Simulation summary

Formula & Symmetry & System & Theory & Remark & Result & measured \\
\hline
PbSiO$_3$ (lead metasilicate) & Cm, no. 8 & - & PBE+D3 & doubtful: it includes the strain energy of another functional's geometry & E$_f$ -1.84 eV/atom & PbSiO3 (phase not stated): formation enthalpy = -1145.7 kJ/mol (298 K) \\
ordered Zr$_{0.5}$Ti$_{0.5}$Si(010) surface & Pmn2$_1$, no. 31 & 13.4 Å film & LDA & - & density of states within about 0.2 eV of the Fermi energy 0.556 states/eV per atom & - \\
MoW$_3$S$_6$O$_2$ & Cm, no. 8 & - & PET-MAD-S 1.6+D3(BJ) (machine-learned potential) & - & modulus of rigidity (Hill average) 37.57 GPa; E$_{Hill}$ 92.68 GPa; maximum phonon frequency at Γ (simulation cell) 572.3 1/cm; W$_3$MoS$_8$–W$_3$MoO$_8$ mixing energy (Imm2 endmembers as reference) 35.90 meV/atom; isotropic Poisson ratio (VRH) 0.234 & - \\
AuFeTe$_2$ (gold iron telluride) & P$\bar{3}$m1, no. 164 & (10$\bar{1}$0) face, 3.6 Å film & PET-OMat-S (machine-learned potential) & - & E$_{surf}$ 0.27 J m-2 & - \\
WZrCO & R3m, no. 160 & Ti incorporated on the Zr sublattice (Ti$_{\mathrm{Zr}}$), 1 in 7 & r²SCAN & - & density of states within about 0.4 eV of the Fermi energy 0.294 states/eV per atom & - \\
HfTiGe2Si2 & F222 & (110) surface, 10.7 Å film & r²SCAN & - & mean NN distance 2.555 Å; distance between the top and bottom atomic planes of the slab 10.23 Å; shortest nearest-neighbor distance 2.396 Å & - \\
Sn2GeTe5Se & - & sheet & HSE06+D3(BJ) & doubtful: this k-mesh is coarse for a metal & WF 5.24 eV & - \\
L11 silver antimony telluride & - & - & PET-OMAD-S (machine-learned potential) & - & atomic volume 27.0 Å³/atom & AgSbTe2 (P4/mmm): volume = 27.91 Å³/atom (293 K, diffraction) \\